At the DFT-PBEsol level, a neutral nitrogen vacancy defect (site 1 of 6) in trigonal Zr₂TiNb₃N₆ (space group P3m1, No. 156) (48 atoms per supercell, pure elements as reference) shows a ΔEf of 3.22 eV.
At the DFT-PBEsol level, tetragonal MgZr₂As₂ (space group P4/mbm, No. 127) shows a density of states within about 0.2 eV of the Fermi energy of 0.543 states/eV per atom, a GH of 52.28 GPa, a VRH-averaged elastic modulus E of 135.5 GPa, a C11 of 137.1 GPa, a C12 of 104.3 GPa and a C13 of 74.25 GPa.
At the DFT (r2SCAN) level, the (112̄0) hexagonal MgV₄AlC₂ surface (space group P6̄m2, No. 187) (thickness t = 7.3 Å) shows a mean nearest-neighbour distance of 2.166 Å, a slab thickness between the outermost nuclei of 6.196 Å and a minimum interatomic distance of 1.893 Å.
According to HSE03, the (110) tetragonal CrGeO₄ surface (space group I4₁md, No. 109) (thickness t = 8.8 Å) (remark: doubtful) has a theoretical Eg of 0.27 eV.
According to DFT (r2SCAN), a neutral hydrogen vacancy defect in tetragonal CeRuSiH (space group P4/nmm, No. 129) (32 atoms per supercell, pure elements as reference) (remark: doubtful: it includes the strain energy of another functional's geometry) has a ΔEf of 0.81 eV.
At the DFT (r2SCAN) level, a (110) surface slab of Fe₅CoNi₄ (film thickness ca. 8 Å, Miller indices {310} in the underlying tetragonal lattice, Pd substitution at the outermost Fe positions) shows a density of states within about 0.2 eV of the Fermi energy of 0.676 states/eV per atom, a spin polarisation near the Fermi level of -55.65 % and a maximum local spin moment of 3.199 μ_B.
At the r2SCAN+rVV10 level, the (11-20) surface of BaPd2Ge (space group R-3m) (8.7 Å film) (remark: doubtful: it includes the strain energy of another functional's geometry) shows a surface formation energy of 1.07 J/m².
According to DFT-PBEsol, the (10-10) surface of YScPt (space group P-62m) (18.3 Å film) has a density of states within about 0.2 eV of the Fermi energy of 1.142 states/eV per atom.
According to DFT (LDA), a neutral potassium vacancy defect in monoclinic K₂Li₂PbO₄ (space group C2/m, No. 12) (27-site supercell) has a net spin magnetic moment per cell of 1 μ_B and a maximum local spin moment of 0.297 μ_B.
At the N12 level, the (001) triclinic AgCu₃In surface (space group P1̄, No. 2) (thickness t = 6.1 Å) shows a work function Φ of 3.79 eV.
At the mBEEF level, a neutral yttrium vacancy defect in cubic Ba₂YAuO₆ (space group Fm3̄m, No. 225) (40 atoms per supercell, pure elements as reference) (remark: doubtful: it includes the strain energy of another functional's geometry) shows a ΔEf of 12.77 eV.
At the DFT (r2SCAN) level, tetragonal RuRh₂Al₃ (space group P4/mmm, No. 123) shows a density of states within about 0.4 eV of the Fermi energy of 0.276 states/eV per atom.
At the DFT (LDA) level, a neutral gallium-on-aluminum antisite defect (site 3 of 3) in monoclinic InGa₃Al₄As₈ (space group C2, No. 5) (32-site supercell) shows a theoretical largest eigenvalue gap in the neighborhood of the Fermi level of 0.723 eV and a theoretical E_LUMO − E_HOMO of 0.723 eV.
According to DFT (r2SCAN), a neutral Cu interstitial in FeB-type YCu (space group Pnma) (32-atom cell) has a maximum change in position of a host atom of 0.308 Å.
According to MACE-MPA-0 (machine-learned potential), Sn substituting for In (site 1 of 3) in In3GaAl3P7 (space group R3m) (1 in 9) has a substitutional energy of 0.51 eV.
At the r2SCAN+SOC level, the (001) orthorhombic Ir₂Rh surface (space group Immm, No. 71) (thickness t = 12.1 Å) shows a density of states within about 0.2 eV of the Fermi energy of 1.270 states/eV per atom.
According to DFT (r2SCAN), rhombohedral Pt₄Ag (space group R3̄m, No. 166) has a mean atomic volume of 15.6 Å3/atom.
At the hybrid DFT (HSE06) level, the (110) surface of HfCrRuAl (space group F-43m) (11.0 Å film) shows a theoretical Eg of 0.00 eV.
At the revTPSS level, the (110) orthorhombic TiSnS₄ surface (space group Imma, No. 74) (thickness t = 5.0 Å) (remark: doubtful: it includes the strain energy of another functional's geometry) shows a surface formation energy of 0.32 J/m².
At the r2SCAN+rVV10 level, tetragonal Fe₂Co (space group I4/mmm, No. 139) (remark: doubtful: it includes the strain energy of another functional's geometry) shows a ΔEf of -0.17 eV atom⁻¹.
According to DFT (r2SCAN), the (001) orthorhombic Ca₃VN₃ surface (space group Cmcm, No. 63) (thickness t = 12.5 Å) has an E_vac − E_VBM of 2.95 eV.
According to DFT (r2SCAN), oxygen substituting for carbon in monoclinic Ti₃TaC (space group C2/m, No. 12) (1 out of 6) has a cell length a of 9.685 Å, a lattice constant b of 4.224 Å, a lattice constant c of 8.162 Å, a mean dopant–neighbour distance over the 6 closest atoms of 2.099 Å and a ΔV/V (per-atom volumes) of -0.598 %.
At the DFT (r2SCAN) level, a neutral native tellurium interstitial in tetragonal titanium monotelluride (TiTe) (space group I4₁md, No. 109) (36-site supercell) shows a maximum change in position of a host atom of 0.461 Å.
At the rVV10 level, antimony substituting for germanium in trigonal Ge₂As₂Te₅ (space group P3̄m1, No. 164) (1 out of 8) shows a substitutional energy of 0.43 eV.
At the optB86b-vdW level, orthorhombic strontium aluminate (SrAl₂O₄) (space group Ama2, No. 40) shows a theoretical largest eigenvalue gap in the neighborhood of the Fermi level of 3.926 eV and a theoretical E_LUMO − E_HOMO of 3.926 eV. Measurements on SrAl2O4 (P21) find a band gap of 6.5 eV.
At the MGGAC level, MnAl (space group P4/mmm) shows a density of states within about 0.4 eV of the Fermi energy of 0.531 states/eV per atom, a spin polarisation near the Fermi level of -43.45 % and a maximum local spin moment of 2.784 μ_B. In experiments on MnAl (τ, P4/mmm), the ordered moment is 1.94 μB (for Mn).
According to DFT (r2SCAN), the (101̄0) hexagonal Sc₆FeSe₂ surface (space group P6̄2m, No. 189) (thickness t = 19.0 Å) has a surface formation energy of 0.66 J/m².
According to r2SCAN+rVV10+SOC, a sheet of UO2F2 (space group R-3m) (4 layers) has an energy of cleavage of 0.22 J/m².
At the DFT (r2SCAN) level, monoclinic Sn₃Si₃N₈ (space group Cc, No. 9) shows an average high-frequency dielectric constant of 4.920 and a directionally averaged long-wavelength refractive index of 2.218.
According to DFT (r2SCAN), bismuth substituting for magnesium (site 2 of 2) in orthorhombic magnesium orthovanadate (Mg₃V₂O₈) (space group Cmce, No. 64) (1 out of 6) has a substitutional energy of 6.00 eV.
According to PET-MAD-S 1.6+D3(BJ) (machine-learned potential), trigonal InGaSeTe (space group P3m1, No. 156) (remark: without LO-TO splitting) has a highest phonon wavenumber at q = 0 (without LO–TO splitting) of 252 cm⁻¹.
According to DFT-PBEsol, rhombohedral Mg₂STe (space group R3m, No. 160) has a ΔEf of -1.06 eV atom⁻¹.